crystal & space group & case & theory & remark & result & lab value \\
\hline
monoclinic GaTe & C2/m & - & PET-MAD, harmonic, on a structure that the potential relaxed and DFT didn't & without LO-TO splitting & ω_max(Γ) 290 cm-1 & highest zone-centre phonon = 283.8 cm⁻¹ (monoclinic, angle-resolved polarized Raman) \\
tolbachite (cupric chloride) & #12 & - & r²SCAN & - & volume 22.8 Å3/atom & volume = 21.92 Å³/atom (diffraction) \\
Pr₂Te₄O₁₁ & #15 & - & GGA-PBE & - & lattice parameter along the a axis 12.847 Å; b lattice parameter 5.333 Å; c-axis lattice parameter 16.762 Å; interaxial angle β 104.31 ° & - \\
alpha-strontium monoaluminate & - & - & SCAN & - & ΔH_f -3.36 eV per atom & formation enthalpy = -2338.9 kJ/mol, or -3.463 eV/atom (α, 298 K) \\
strontianite (SrCO3) & Pnma & - & rev-vdW-DF2, Reuss's bound, as under hydrostatic pressure & - & bulk modulus K 60 GPa & bulk modulus = 64 GPa (Brillouin scattering) \\
KV₄O₁₀ & #63 & - & revPBE+D3 & - & ΔH_f -2.20 eV per atom & - \\
CoSn-type RhPb & - & - & PET-OMATPES (a learned potential that was trained on r²SCAN), at its own relaxed structure and not DFT's & - & volume 21.0 Å3/atom & volume = 20.61 Å³/atom (diffraction) \\
iseite (Mn₂Mo₃O₈) & - & at the r2SCAN+U geometry & HISS & - & computed band gap 3.24 eV & - \\
Co2Al5 & P63/mmc & - & revTPSS & - & site-resolved spin magnetic moment of Co 0.00 μ_B & - \\
rocksalt rubidium bromide & - & - & vdW-DF3-opt2 & - & elastic tensor component C33 39.8 GPa; elastic tensor component C44 3.7 GPa; elastic tensor component C66 3.7 GPa & C44 = 3.8 GPa (NaCl type, single crystal, 298 K) \\
Heusler Ni₂VSn & - & - & rev-vdW-DF2 & - & site-resolved spin magnetic moment of V 0.98 μ_B & - \\
cubic germanium monotelluride & - & - & revPBE & - & high-frequency relative permittivity 71.1 & GeTe (R3m): electronic permittivity = 36 (295 K) \\
BaHgSe₂ & #26 & - & r²SCAN, corrected for spin-orbit coupling & - & computed band gap 1.12 eV & band gap = 1.56 eV (optical diffuse reflectance spectroscopy) \\
thallium lead triiodide & #63 & r2SCAN+rVV10 optimized structure & G0W0@HSE06 & - & computed band gap 3.44 eV & band gap = 2.3 eV (indirect) \\
ferroelectric tin hypothiodiphosphate & - & - & rev-vdW-DF2 & - & lattice parameter along the a axis 6.578 Å; b lattice parameter 7.466 Å; c-axis lattice parameter 11.293 Å; interaxial angle β 124.19 ° & a = 6.529, b = 7.485, c = 11.317 Å (on the paper's own axes) \\
1T-zirconium(IV) sulfide & #164 & r2SCAN+rVV10 optimized structure & diffusion Monte Carlo & - & crystal cohesive energy 5.75 eV per atom & cohesive energy = 5.98 eV per atom (heats of formation) \\
γ-germanium(IV) nitride & #227 & - & MS2 & - & bulk modulus K 253 GPa & bulk modulus = 295 GPa (powder, high-pressure equation of state) \\
zincblende boron monophosphide & - & - & r²SCAN+D3 & without LO-TO splitting & ω_max(Γ) 829 cm-1 & highest zone-centre phonon = 794 cm⁻¹ (zinc blende, 300 K, Raman scattering) \\
D022 tantalum trialuminide & - & - & PBE+D3 & - & ΔH_f -0.34 eV per atom & formation enthalpy = -0.283 eV/atom (298 K) \\
Ba₃Dy₂P₄S₁₆ & #60 & - & GGA-PBE & - & volume 25.9 Å3/atom & volume = 24.72 Å³/atom (293 K, diffraction) \\
FeI2 & P-3m1 & - & DFT-LDA & - & magnetic moment 0.00 μB per atom & - \\
potassium triniobate & #63 & - & B3LYP & - & ΔH_f -2.92 eV per atom & - \\
zincblende zinc(II) sulfide & #216 & - & HSE & - & computed lowest direct bandgap 3.27 eV & band gap = 3.6 eV (sphalerite) \\
dolomite (calcium magnesium dicarbonate) & - & - & LDA, Reuss's bound, as under hydrostatic pressure & - & bulk modulus K 103 GPa & bulk modulus = 90.7 GPa (dolomite, powder, K0' = 4, high-pressure X-ray diffraction) \\
manganocolumbite (manganese(II) niobate) & - & - & BLYP & - & volume 12.3 Å3/atom & volume = 11.73 Å³/atom (diffraction) \\
BeI2 & I41/acd & - & r²SCAN+D4 & - & computed lowest direct bandgap 4.52 eV & - \\
Bi₃O₄Cl & #15 & at the r2SCAN geometry & LC-ωPBE & - & computed lowest direct bandgap 8.45 eV & - \\
L21 Ni₂VGa & - & - & optB86b-vdW & - & magnetic moment 0.00 μB per atom & - \\
double perovskite Ca₂AlTaO₆ & - & - & r²SCANh & - & high-frequency relative permittivity 3.84 & - \\
cubic boron monoarsenide & - & - & B3LYP & - & TO phonon wavenumber at the Brillouin zone centre 695 cm-1 & zone-centre TO phonon = 704 cm⁻¹ (zincblende, 11B-dominated mode in natural-isotope BAs, no LO-TO splitting observed, Raman spectroscopy) \\
D024 ZrPd3 & P63/mmc & - & BEEF-vdW, with its ensemble's spread & - & ΔH_f -0.79 eV per atom & formation enthalpy = -337.6 kJ/mol (powder, direct synthesis calorimetry) \\
YAuGe & #186 & - & vdW-DF-cx & - & volume 20.4 Å3/atom & volume = 20.52 Å³/atom (diffraction) \\